Computed values

Q: What does r2SCAN with spin–orbit coupling give for electrons in Li4P4O8N4H4·4H2O (P-1)?
A: The maximum power factor divided by relaxation time at room temperature is 3.2 ×10¹⁰ W/(m K² s), the maximum power factor divided by relaxation time at 600 K is 8.8 ×10¹⁰ W/(m K² s) and the maximum power factor divided by relaxation time at 900 K is 15 ×10¹⁰ W/(m K² s).

Task: estimate the r2SCAN result for tetragonal spinel lithium zinc niobate.
Answer: electron–LO-phonon coupling constant αe 2.47, e⁻ polaron binding energy 187 meV, conduction-band polaron mass 1.7 m_e, hole Fröhlich coupling constant 3.92, hole polaron binding energy 303 meV and polaron mass for holes 6.6 m_e

Task: estimate the r2SCAN and HSE06 result for Ag2ZrF7 (C2/c).
Answer: centre of the most intense infrared absorption band 350 cm-1, intensity of the strongest infrared line 653 km/mol, ΣI_IR 3715 km/mol and maximum polar LO phonon wavenumber 544 cm-1

Q: What does HSE06 with spin–orbit coupling give for Ga2Cu2Te3Se (C2)?
A: The Seebeck coefficient S of the undoped material in its most conductive direction at 600 K is -600 uV/K, the Seebeck coefficient S of the undoped material in its most conductive direction at 900 K is -371 uV/K, the thermoelectric power of the undoped crystal along its second-best conducting axis at 600 K is -559 uV/K, the thermoelectric power of the undoped crystal along its second-best conducting axis at 900 K is -342 uV/K, the intrinsic Seebeck coefficient along the least conductive principal axis at 600 K is -486 uV/K and the intrinsic Seebeck coefficient along the least conductive principal axis at 900 K is -254 uV/K.

Task: estimate the r2SCAN+rVV10 result for GaCuGeTe4 (I-4).
Answer: mean onsite force constant of the copper atoms 67 N/m, mean onsite force constant of the gallium atoms 124 N/m, mean onsite force constant of the germanium atoms 158 N/m and mean onsite force constant of the tellurium atoms 112 N/m

Q: What does r2SCAN with spin–orbit coupling give for n-type conduction in BaZr(BO3)2 (barium zirconium borate) (R-3c)?
A: The Seebeck coefficient S at T = 600 K and doping concentration 1e+18 cm⁻³ is -651 uV/K, the Seebeck coefficient S at T = 600 K and doping concentration 1e+19 cm⁻³ is -453 uV/K, the Seebeck coefficient S at T = 600 K and doping concentration 1e+20 cm⁻³ is -260 uV/K and the Seebeck coefficient S at T = 600 K and doping concentration 1e+21 cm⁻³ is -99 uV/K.

Q: What does r2SCAN give for ZrLaBaN3 (P2_1/m) (at 300 K)?
A: The median MFP of heat-carrying phonons is 23 nm, the median heat-carrier speed is 2.5 km s⁻¹ and the median τph (heat carriers) is 7.9 ps.

Q: What does r2SCAN+rVV10 give for WSeS (tungsten sulfoselenide) (P-3m1)?
A: The thermal pressure coefficient along the a axis at room temperature is 1.8 MPa/K, the b-axis thermal pressure coefficient at room temperature is 1.8 MPa/K and the temperature derivative of thermal pressure in the c direction at room temperature is 0.58 MPa/K.

Task: estimate the r2SCAN and r2SCAN+rVV10 result for Cs2LiScCl6 (R-3m).
Answer: electronic part of the relative permittivity (εel) 2.97, lattice contribution to the permittivity ε_latt 4.73, refr. index 1.72, optical anisotropy Δn 0.007, reflectance in the transparent region below the gap 0.071 and electronic contribution to the polarizability 25.4 Å³ per formula unit

Q: What does r2SCAN give for wurtzite beryllium selenide?
A: The electronic part of the relative permittivity (εel) is 5.56, the lattice contribution to the permittivity ε_latt is 1.84, the refr. index is 2.36, the optical anisotropy Δn is 0.027, the reflectance in the transparent region below the gap is 0.164 and the electronic contribution to the polarizability is 4.96 Å³ per formula unit.
In experiments on BeSe (F-43m), the electronic permittivity is 6.1.

Task: estimate the r2SCAN+rVV10 result for AlBa2Te4 (P2_1/m) (remark: has imaginary modes).
Answer: phonon ω_min (imaginary modes negative) -106 cm-1 and maximum phonon frequency 346 cm-1

Task: estimate the HSE06 with spin–orbit coupling result for n-type conduction in Al3ScN4 (Cm).
Answer: (S²σ/τ)_max at room temperature subject to abs(S) ≥ 100 μV/K 2.3 ×10¹⁰ W/(m K² s)

Task: estimate the r2SCAN result for NiCu3 (Pm-3m).
Answer: absolute Raman efficiency of the dominant peak 0 ×10⁻⁹ per cm per sr and summed Raman efficiency ΣS_i (all peaks) 0 ×10⁻⁹ per cm per sr

Q: What does r2SCAN give for SnSrB2S6 (R-3)?
A: The centre of the most intense infrared absorption band is 834 cm-1, the intensity of the strongest infrared line is 3780 km/mol, the ΣI_IR is 5601 km/mol and the maximum polar LO phonon wavenumber is 873 cm-1.

Task: estimate the r2SCAN result for ZnO (zinc oxide).
Answer: thermal expansion contribution to the band gap temperature coefficient at room temperature -0.02 meV/K, thermal-expansion term of the zero-point band-gap renormalisation -11 meV and implicit (lattice dilation) shift of Eg at room temperature from its static-lattice value -13 meV

Q: What does HSE06 with spin–orbit coupling give for electrons in K2Sn2S5 (C2/c)?
A: The maximum power factor divided by relaxation time at room temperature is 11 ×10¹⁰ W/(m K² s), the maximum power factor divided by relaxation time at 600 K is 27 ×10¹⁰ W/(m K² s) and the maximum power factor divided by relaxation time at 900 K is 40 ×10¹⁰ W/(m K² s).

Q: What does HSE06 give for Sn3(PO4)F3 (R3)?
A: The electronic part of the relative permittivity (εel) is 3.27, the refr. index is 1.81, the optical anisotropy Δn is 0.005, the reflectance in the transparent region below the gap is 0.083 and the electronic contribution to the polarizability is 19.7 Å³ per formula unit.
When it is measured, the size of the birefringence is 0.027 (at 546 nm, polarizing microscope with Berek compensator).

Task: estimate the r2SCAN result for Al4HfC4 (P-3m1).
Answer: ħω_p,a 2.1 eV and c-axis plasma frequency 0.28 eV

Task: estimate the r2SCAN result for NaNbO3 (Pna21).
Answer: maximum phonon frequency 915 cm-1, average phonon frequency 330 cm-1, TD derived from the average phonon frequency 634 K, largest frequency gap in the phonon band structure 174 cm-1, vibrational zero-point energy 61.4 meV atom⁻¹ and constant-volume specific heat capacity at 298 K 0.604 J/g·K

Task: estimate the r2SCAN+rVV10 result for Ga2BaTe4 (P4/nbm) (at 600 K).
Answer: phonon thermal conductivity 0.95 W/mK, lattice thermal conductivity κl in the absence of isotopic disorder 0.96 W/mK, lattice thermal conductivity at a grain size of 100 nm 0.75 W/mK, lattice thermal diffusivity αL 0.80 mm²/s, isochoric heat capacity Cv 1.18 MJ/(m³ K) and heat-capacity-weighted relative anharmonic linewidth (% of phonon frequency) 3.2

Q: What does HSE06 with spin–orbit coupling give for n-type conduction in Bi2OSe2 (Cmc2_1)?
A: The Seebeck coefficient S at T = 900 K and doping concentration 1e+18 cm⁻³ is -427 uV/K, the Seebeck coefficient S at T = 900 K and doping concentration 1e+19 cm⁻³ is -285 uV/K and the Seebeck coefficient S at T = 900 K and doping concentration 1e+20 cm⁻³ is -138 uV/K.

Q: What does r2SCAN give for GaCa3N3 (Cmcm) (at 300 K)?
A: The 100 × F_cubic/F_harmonic at classical thermal displacements is 16, the percentage contribution of four-phonon processes to the scattering of heat-carrying phonons is 7 and the coherence contribution to lattice thermal conductivity in percent is 7.

Task: estimate the HSE06 with spin–orbit coupling result for kawazulite (Bi2Te2Se).
Answer: intrinsic Seebeck coefficient along the a axis at room temperature -100 uV/K, intrinsic Seebeck coefficient along the a axis at 600 K -64 uV/K, intrinsic Seebeck coefficient along the a axis at 900 K -52 uV/K, c-axis Seebeck coefficient αc (undoped, T = 300 K) 397 uV/K, c-axis Seebeck coefficient αc (undoped, T = 600 K) 310 uV/K and c-axis Seebeck coefficient αc (undoped, T = 900 K) 273 uV/K

Task: estimate the HSE06 with spin–orbit coupling result for holes in TlAlO2 (Fd-3m).
Answer: Seebeck coefficient S at room temperature and doping concentration 1e+18 cm⁻³ 760 uV/K, Seebeck coefficient S at room temperature and doping concentration 1e+19 cm⁻³ 561 uV/K, Seebeck coefficient S at room temperature and doping concentration 1e+20 cm⁻³ 363 uV/K and Seebeck coefficient S at room temperature and doping concentration 1e+21 cm⁻³ 166 uV/K

Task: estimate the r2SCAN+U result for NiSr2TeO6 (P2_1/c).
Answer: Te a-axis RMS displacement at 298 K 0.053 angstrom, √⟨u_b²⟩ of Te at 298 K 0.053 angstrom, rms displacement of Te along c at 298 K 0.054 angstrom, O a-axis RMS displacement at 298 K 0.089 angstrom, √⟨u_b²⟩ of O at 298 K 0.096 angstrom and rms displacement of O along c at 298 K 0.091 angstrom

Q: What does r2SCAN give for ZnCu2SiSeS3 (Cm)?
A: The refractive index for polarisation parallel to the b-axis is 2.622, the n for E ∥ (θ = 79° from z, φ = 180° from x) is 2.651 and the n for E ∥ (θ = 11° from z, φ = 0° from x) is 2.722.

Task: estimate the HSE06 result for orthorhombic barium germanate.
Answer: electronic part of the relative permittivity (εel) 2.96, refr. index 1.72, optical anisotropy Δn 0.010, reflectance in the transparent region below the gap 0.070 and electronic contribution to the polarizability 8.05 Å³ per formula unit
When BaGeO3 (hexagonal) is measured, the refractive index is 1.678 (at 589 nm, least principal value).

Q: What does r2SCAN give for Li2GeO3 (lithium metagermanate) (Cmc2_1)?
A: The rms vibrational amplitude of lithium along a single axis at T = 0 K is 0.081 angstrom, the rms vibrational amplitude of germanium along a single axis at T = 0 K is 0.036 angstrom and the rms vibrational amplitude of oxygen along a single axis at T = 0 K is 0.057 angstrom.

Q: What does r2SCAN+U+rVV10 give for FeSn2(BO3)2 (C2/m)?
A: The average Fe vibrational frequency ωav is 199 cm-1, the average Sn vibrational frequency ωav is 117 cm-1, the average B vibrational frequency ωav is 880 cm-1 and the average O vibrational frequency ωav is 475 cm-1.

Q: What does r2SCAN with spin–orbit coupling give for p-type carriers in B2AsP (I-42d)?
A: The Seebeck coefficient S at room temperature and doping concentration 1e+18 cm⁻³ is 467 uV/K, the Seebeck coefficient S at room temperature and doping concentration 1e+19 cm⁻³ is 277 uV/K, the Seebeck coefficient S at room temperature and doping concentration 1e+20 cm⁻³ is 123 uV/K and the Seebeck coefficient S at room temperature and doping concentration 1e+21 cm⁻³ is 35 uV/K.

Q: What does r2SCAN+U give for V7SrO12 (C2/m)?
A: The E_f is -2.5 eV atom⁻¹.

Task: estimate the r2SCAN result for HoNbO4 (holmium niobate) (C2/c).
Answer: maximum polar LO phonon wavenumber 845 cm-1